Calculated properties

Ti2PTe2 (R-3m); r²SCAN+rVV10; theoretical bandgap 0.0 eV; vs expt.: band gap 0 eV (rhombohedral tetradymite type, metallic, no gap)